crystal & space group & system & measured & method & remark & result \\
\hline
Fe5Si(010) & Cmmm & film thickness 5.9 Å & - & PBEsol & - & net magnetization 1.45 μB per atom \\
Co5InRhNi & Pm & - & - & PBEsol & - & mass density 9.759 g/cm³; avg. NN distance r_NN 2.450 angstrom; unit-cell parameter a 4.387 angstrom; unit-cell edge length b 2.682 angstrom; c 16.54 angstrom; conventional-cell β 92.67 ° \\
ordered CuIn1.5Ga0.5Te4 & F222 & - & - & r2SCAN & - & ΔE_f -0.31 eV atom⁻¹ \\
C15 TiCo2 & - & Y dopant on a Ti site (YTi), 1 out of 8 & - & r2SCAN+SOC & - & mean density of states in a window of roughly ±0.4 eV centred on E_F 1.304 states/eV per atom \\
rutile germania & P42/mnm & Te dopant on a Ge site (TeGe), 12.5% Te substitution & undoped GeO2 (rutile, P42/mnm): band gap 4.68 eV (10 K, optical absorption) & r2SCANh & - & theoretical widest gap in the density of states around E_F 1.636 eV; theoretical E_LUMO − E_HOMO 1.636 eV \\
Mo2S3Se & R3m & neutral S-on-Se antisite (site 1 of 2), 36-atom cell, from the pure elements & - & r2SCAN-L & doubtful: it includes the strain energy of another functional's geometry & formation energy E_f -0.54 eV \\
GdO2(010) & C2/m & film thickness 7.8 Å & - & rMS-RPBEl & - & highest spin moment of any atom 6.807 μB \\
Ni3InBi & P-6m2 & - & - & PET-OMat-S (machine-learned potential) & - & elastic stiffness constant C44 38.46 GPa; Poisson's ratio from the Hill-averaged bulk and shear moduli 0.349; polycrystalline longitudinal elastic wave velocity v_l 4.026 km/s; shear sound speed (polycrystalline) 1.937 km/s; Debye temperature from elastic wave velocities 253.6 K \\
ZrAuGa2 & P4/mmm & neutral Au vacancy, 32-atom cell, from the pure elements & - & PET-OMat-S (machine-learned potential) & - & formation energy E_f 1.37 eV \\
MnCo & Pmma & (100) surface, 11.6 Å film & - & PBEsol & - & E_vac − E_F 5.38 eV \\
BaMg2AuZn & I4mm & neutral Ba-on-Mg antisite defect (BaMg), supercell of 25 atoms & - & PBEsol & - & mean density of states in a window of roughly ±0.4 eV centred on E_F 0.648 states/eV per atom \\
ordered GaSe0.5S0.5 & R3m & sheet, N = 3 layers & - & PBE0@PBE & - & theoretical smallest valence-to-conduction band gap at the same k-point 2.977 eV \\
Rh3In4 & R-3m & - & - & r2SCAN & - & unit-cell parameter a 4.506 angstrom; c 21.86 angstrom \\
beta-selenium dioxide & - & Ir dopant on a Se site (IrSe) (site 2 of 2), 1 out of 8 & - & mBJ & - & net spin magnetic moment per cell 1 μB; highest spin moment of any atom 0.531 μB \\
O3-lithium titanium disulfide & - & neutral Li-on-Ti antisite defect (LiTi), supercell of 52 atoms & - & WC & - & mean density of states in a window of roughly ±0.4 eV centred on E_F 0.454 states/eV per atom \\
LaIr2Al3 & P6/mmm & Y dopant on a La site (YLa), 1 out of 6 & - & r2SCAN & - & unit-cell parameter a 5.500 angstrom; c 4.098 angstrom; avg. dopant–NN distance (18 neighbors) 3.316 angstrom; change in cell volume per atom -0.938 % \\
ordered In0.75Ga0.25Se0.75S0.25 & Pm & sheet, N = 2 layers & - & LDA & - & effective mass of electrons 0.15 m₀ \\
SrH2S2 & P-3m1 & neutral H vacancy (VH), supercell of 45 atoms & - & r2SCANh & - & theoretical widest gap in the density of states around E_F 2.809 eV; theoretical E_LUMO − E_HOMO 1.508 eV; net spin magnetic moment per cell 1 μB \\
Mg5Rh6Te & Cmmm & (010) surface, 6.6 Å film & - & r2SCAN & - & E_vac − E_F 4.28 eV \\
TiAu2Al & - & (110) film, ≈9-Å-thick layer & - & LDA & - & mean density of states in a window of roughly ±0.2 eV centred on E_F 0.824 states/eV per atom; spin polarization near E_F 7.27 %; highest spin moment of any atom 0.717 μB \\
SrSi2 & R-3m & Eu substituting for Sr, 1 in 8 & - & PBEsol & - & mean density of states in a window of roughly ±0.4 eV centred on E_F 0.462 states/eV per atom; spin polarization near E_F 53.41 %; net spin magnetic moment per cell 6.952 μB; highest spin moment of any atom 6.753 μB \\
ordered In0.75Ga0.25P0.5As0.5 & Fmm2 & neutral P vacancy (VP), 32-atom simulation cell, with respect to the elemental phases & - & BEEF-vdW & doubtful: it includes the strain energy of another functional's geometry & formation energy E_f 2.03 eV \\
KZnSb & P-6m2 & In dopant on a Zn site (InZn), 1 out of 8 & - & PBEsol & doubtful: the moment doesn't fit the electron count, so bands are partly filled on this k-mesh & net spin magnetic moment per cell 0.548 μB; highest spin moment of any atom 0.047 μB \\
Ta4Ru5Zn & P4/mmm & neutral Zn vacancy (VZn), 40-atom simulation cell, with respect to the elemental phases & - & r2SCAN+SOC & doubtful: it includes the strain energy of another functional's geometry & formation energy E_f 1.88 eV \\
AuAsTe & Pca21 & sheet, 1L & - & HISS & - & theoretical electronic band gap 1.24 eV \\
chalcopyrite-type zinc tin phosphide & - & Re dopant on a Zn site (ReZn), 1 out of 8 & - & PBEsol & doubtful & net spin magnetic moment per cell 0.254 μB; highest spin moment of any atom 0.057 μB \\
Ru4Al3B2 & P4/mmm & neutral Al-on-B antisite, 36-atom cell, from the pure elements & - & SevenNet-l3i5 (machine-learned potential) & - & formation energy E_f 1.12 eV \\
Sc2TeS & R3m & neutral S-on-Te antisite, 28-atom cell & - & r2SCAN & doubtful: the average over energy may be far from the value at the Fermi level itself, and can even change the other way & mean density of states in a window of roughly ±0.4 eV centred on E_F 0.399 states/eV per atom \\
OII-hafnia & - & Ca dopant on a Hf site (CaHf), 1 out of 16 & undoped HfO2 (monoclinic, P21/c): band gap 5.7 eV & RS-DDH & doubtful: the run may have ended in a false, metastable or unconverged electronic or spin state & theoretical widest gap in the density of states around E_F 4.044 eV; theoretical E_LUMO − E_HOMO 0.000 eV; highest spin moment of any atom 0.637 μB \\
TiAu4(100) & I4/m & film thickness 6.5 Å & - & PBEsol & - & surface energy per unit area 1.90 J/m2 \\
TiRh4Zn2Ge & P4/mmm & - & - & HSE06 & - & mean density of states in a window of roughly ±0.4 eV centred on E_F 0.230 states/eV per atom \\
Zr3N2(11-20) & R3m & film thickness 4.8 Å & - & HSE06 & - & theoretical electronic band gap 0.00 eV \\